First-principles data

Task: estimate the DFT-r2SCAN result for Ca2MnTaO6 (space group P21/m).
Answer: largest atomic moment 3.30 μB, magnetisation 0.00 T and lead of parallel spins over the best other order -5 meV per magnetic atom

Q: What does the Boltzmann equation for a metal (r2SCAN, scaled by Ziman's formula, with PBEsol's spin-orbit correction) give for TaW7 (space group P4/mmm, tetragonal)?
A: The phonon-limited resistivity at 77 K by Ziman's formula in r2SCAN, with any correction for spin-orbit coupling is 0.78 μΩ cm.

Task: estimate the r2SCAN's bands fitted to HSE06's (with spin-orbit coupling) result for ZnIn2SnP4 (space group I-42m, tetragonal).
Answer: band gap of the bands used, in HSE06 with spin-orbit coupling 1.67 eV

Task: estimate the DFT-HSE06 result for AgAlP2Se6 (space group C2, monoclinic).
Answer: computed band gap 2.00 eV
Measurements on AgAlP2Se6 (monoclinic) find a band gap of 2.42 eV.

Q: What does G₀W₀@r2SCAN give for CaBeGe (space group P-6m2, hexagonal)?
A: The lifetime of electrons at 2 eV by G0W0 is 3.8 fs, the inelastic mean free path of electrons at 2 eV by G0W0 is 2.69 nm, the inelastic mean free path of electrons at 5 eV by G0W0 is 1.0 nm, the lifetime of holes at 2 eV by G0W0 is 2.4 fs and the inelastic mean free path of holes at 2 eV by G0W0 is 1.8 nm.

Q: What does DFT-r2SCAN give for Al8SiO14 (space group Cm) (temperature: 300)?
A: The lattice thermal conductivity in its best direction at 300 K by the Boltzmann equation in r2SCAN is 30.46 W/(m K), the mean lattice thermal conductivity with one isotope of each element at 300 K by the Boltzmann equation in r2SCAN is 16.84 W/(m K), the share of the heat-carrying phonons' scattering that is by four-phonon collisions at 300 K by the Boltzmann equation in r2SCAN is 5.0 %, the free path beyond which half of the heat is carried at 300 K by the Boltzmann equation in r2SCAN is 33.6 nm, the lattice thermal conductivity along a at 300 K by the Boltzmann equation in r2SCAN is 9.61 W/(m K) and the lattice thermal conductivity along b at 300 K by the Boltzmann equation in r2SCAN is 30.46 W/(m K).

Q: What does DFT-r2SCAN give for SrCuScSe3 (space group Cmcm, orthorhombic)?
A: The net moment is 0.00 μB/atom.

Q: What does r2SCANh give for Sc2Ti2O7 (space group C2/c)?
A: The volume is 10.8 Å³/atom.

Q: What does DD-r2SCANH with spin-orbit coupling give for MgHgSe2 (space group Pmn21)?
A: The computed band gap is 1.56 eV.

Task: estimate the DFT-r2SCAN result for MgGa2 (space group Pbam, orthorhombic).
Answer: bulk modulus 61 GPa

Q: What does DD-r2SCANH with spin-orbit coupling give for Ca2PbO4 (space group Pbam, orthorhombic)?
A: The computed band gap is 3.61 eV.
Experiment gives it a band gap of 2.94 eV (orthorhombic, powder).

Task: estimate the DFT-r2SCAN result for Ca4Zn2N (space group I41/amd, tetragonal).
Answer: density 3.07 g/cm³, energy above competing phases 43 meV/atom, cohesive energy 2.78 eV/atom and states at Fermi level 0.46 per eV per atom

Q: What does DFT-r2SCAN give for Hf2Pd (space group I4/mmm, tetragonal)?
A: The shear modulus is 58 GPa and the Young's modulus is 153 GPa.

Task: estimate the r2SCAN+rVV10 result for La2Te (space group I4/mmm, tetragonal).
Answer: redness a* less yellowness b* -22.2

Q: What does r2SCAN+rVV10 give for Ca3WO6 (space group R-3, rhombohedral)?
A: The density is 4.84 g/cm³, the energy above competing phases is -48 meV/atom and the cohesive energy is 6.32 eV/atom.

Q: What does DFT-HSE06 give for Ag2HfF7 (space group Cmcm)?
A: The computed least direct gap is 2.56 eV and the computed band gap with spin-orbit coupling is 2.51 eV.